hexagonal Al1 In1 La1 (space group P63/mmc) by hybrid DFT (HSE06) (remark: doubtful: it relaxed to a cell whose proportions differ from the given one's by over 8%) → calculated bandgap 0.0 eV
monoclinic Al2 F5 H1 (space group C2) by DFT (LDA) → calculated bandgap 6.3 eV
triclinic Mg1 S2 Sc2 Se1 Te1 (space group P1) by mBJ → calculated bandgap 2.2 eV
orthorhombic Cd1 Hg3 Rh2 (space group Cmmm) by HISS+SOC → calculated bandgap 0.0 eV
Cs2AgBiCl6 double perovskite (space group Fm-3m) by PBE0@PBE → calculated bandgap 3.6 eV [observed: band gap 2.77 eV (cubic double perovskite, powder, optical absorption)]
P2O3 (space group Fdd2) by EV93 → calculated bandgap 4.3 eV
orthorhombic B2 Fe1 (space group Pnma), at 5 GPa by hybrid DFT (HSE06) → calculated bandgap 1.2 eV
tetragonal Ag3 Al5 (space group P4mm) by HISS → calculated bandgap 0.0 eV
tetragonal Ga1 Sr5 (space group P4/mmm) by DFT (r2SCAN) → calculated bandgap 0.0 eV
tetragonal Nb1 Rh2 Zn1 (space group P4/mmm) by hybrid DFT (HSE06) → calculated bandgap 0.0 eV
trigonal Al3 Ga1 In2 Sb6 (space group P31m) by r2SCAN+D3(BJ) → calculated bandgap 0.8 eV
cubic Ti2 W1 Zn1 (space group Fm-3m) by DFT (r2SCAN) → calculated bandgap 0.0 eV
tetragonal Al1 Nb1 Ta1 (space group I4mm) by PBEsol+DMFT → calculated bandgap 0.0 eV
tetragonal Au1 Cs5 O2 S1 (space group P4/mmm) by DFT (LDA) → calculated bandgap 1.1 eV
tetragonal Ca3 O7 Ti2 (space group I4/mmm), on the lattice of Sr3Ti2O7 by GW (G0W0@r2SCAN) → calculated bandgap 3.7 eV [observed: unstrained Ca3 O7 Ti2 (Cmc21): band gap 3.94 eV (single crystal, 300 K, optical absorption)]
rhombohedral Ni1 Te1 (space group R3m) by HSEsol → calculated bandgap 0.0 eV
monoclinic Ag1 Hg2 In1 S2 Se2 (space group Cm) by HISS+SOC → calculated bandgap 0.7 eV
rhombohedral Cd4 S1 Se4 Sn1 (space group R3m), on the lattice of Pb4SnSSe4 by DFT (r2SCAN) → calculated bandgap 0.7 eV
NaLiH4O2BrI (space group Pm) by DD-r2SCANH → calculated bandgap 6.6 eV
tetragonal Cd2 Te5 Zn3 (space group I-4m2), +2.4% shear strain between [100] and [001] by M05 → calculated bandgap 2.5 eV [observed: Cd0.4Zn0.6Te (alloy, zinc blende, F-43m): optical gap 1.7 eV (film, direct; thermally evaporated, annealed at 400 C in Ar, UV-VIS-NIR spectroscopy)]
orthorhombic Pd1 Rb2 S2 (space group Immm), +0.5% uniaxial strain along [100] by rVV10 → calculated bandgap 1.0 eV
tetragonal Al2 La1 Pt2 (space group P4/mmm) by DFT (r2SCAN) → calculated bandgap 0.0 eV
MnFe2Si (space group Fm-3m), +0.75% uniaxial strain along [001] by DFT (r2SCAN) → calculated bandgap 0.0 eV
triclinic As1 F1 O1 (space group P-1), at 8 GPa by PBEsol+D3 → calculated bandgap 3.2 eV
orthorhombic Au1 Cu1 Pd2 Sc2 (space group Amm2), on the lattice of Sc2Pd2AgAu by hybrid DFT (HSE06) → calculated bandgap 0.0 eV
monoclinic I4 K1 Rb2 Tl1 (space group P2/m), +2.4% uniaxial strain along [100] by DD-r2SCANH → calculated bandgap 5.6 eV
tetragonal Be1 Hg2 Se5 Zn2 (space group I-4m2), -2.4% uniaxial strain along [100] by DFT (r2SCAN) → calculated bandgap 0.8 eV
hexagonal Na1 O2 Y1 (space group P63/mmc), -1% uniaxial strain along [11-20] by hybrid DFT (HSE06) → calculated bandgap 5.6 eV
tetragonal Sb1 Ti1 Y1 (space group P4/nmm) by r2SCAN+SOC → calculated bandgap 0.0 eV
cubic C1 Mg1 Y3 (space group Pm-3m) by HISS+SOC → calculated bandgap 0.0 eV
HfTeSe (space group C2/m) by HSEsol → calculated bandgap 0.3 eV
rutile WO2 (space group P42/mnm), -0.5% biaxial strain in the (100) plane by hybrid DFT (HSE06) → calculated bandgap 0.0 eV